{"formula": "monoclinic Pb2P2S7", "sg": "C2, No. 5", "case": "+0.5% uniaxial strain along [001]", "xc": "DFT (PBE)", "remark": "doubtful: it relaxed to a cell whose proportions differ from the given one's by over 8%", "hole effective mass mh* harmonically averaged over directions [m₀]": 0.994, "total energy per atom referenced to zero strain [meV atom⁻¹]": 0.073, "axial stress under uniaxial loading (tensile positive) [GPa]": 0.143}
{"formula": "tetragonal HfO2", "sg": "I4_1/amd, No. 141", "case": "on the lattice of TiO2", "xc": "DFT (PBE)", "lowest zone-center optical phonon frequency (negative if imaginary) [1/cm]": -150.4}
{"formula": "tetragonal Cu6TaVSe8", "sg": "P-4m2, No. 115", "case": "+1% biaxial strain in the (001) plane", "xc": "MACE-MPA-0 (machine-learned potential)", "total energy per atom referenced to zero strain [meV atom⁻¹]": 1.063, "mean in-plane stress (negative in compression) [GPa]": 0.728}
{"formula": "orthorhombic Mg3Zn2S5", "sg": "Immm, No. 71", "case": "-3% uniaxial strain along [010]", "xc": "DFT (PBEsol)", "a [Å]": 3.648, "lattice parameter b [Å]": 4.968, "unit-cell edge length c [Å]": 18.21, "ρ [g/cc]": 3.662, "mean nearest-neighbour distance [Å]": 2.484, "distance from magnesium to the closest atom in its first coordination shell [Å]": 2.484}
{"formula": "Sr4WCr3O12", "sg": "P4/mmm", "xc": "DFT (r2SCAN)", "maximum local spin moment [μB]": 2.680}
{"formula": "rhombohedral Sb", "sg": "R-3m", "xc": "DFT (r2SCAN)", "mean atomic volume [Å^3/atom]": 31, "experiment": "volume = 29.99 Å³/atom (78 K, diffraction)"}
{"formula": "trigonal TiSnS4", "sg": "P-3m1, No. 164", "case": "+0.8% biaxial strain in the (0001) plane", "xc": "DFT-LDA", "total energy per atom referenced to zero strain [meV atom⁻¹]": 1.322, "mean in-plane stress (negative in compression) [GPa]": 1.324}
{"formula": "monoclinic CuSnZn2O4", "sg": "C2/m, No. 12", "case": "+1.5% biaxial strain in the (001) plane, other dimensions held", "xc": "DFT (PBE)", "mean nearest-neighbour distance [Å]": 1.963, "distance from tin to the closest atom in its first coordination shell [Å]": 2.142, "first-shell Sn bond distance (max.) [Å]": 2.151}
{"formula": "orthorhombic Pd", "sg": "Cmcm, No. 63", "xc": "SevenNet-l3i5 (machine-learned potential)", "mean atomic volume [Å^3/atom]": 16, "experiment": "Pd (Fm-3m): volume = 14.71 Å³/atom (diffraction)"}
{"formula": "tetragonal AsF5", "sg": "I4/m, No. 87", "case": "+1% biaxial strain in the (001) plane", "xc": "GW (G₀W₀@PBE)", "theoretical Eg [eV]": 7.8}
{"formula": "tetragonal Pb2RuSnO6", "sg": "P4/mmm, No. 123", "xc": "DFT (PBE)", "net spin moment [μB/atom]": 0.1}
{"formula": "Heusler VFe2Al", "case": "+2% biaxial strain in the (110) plane, other dimensions held", "xc": "WC", "lowest zone-center optical phonon frequency (negative if imaginary) [1/cm]": 203.7}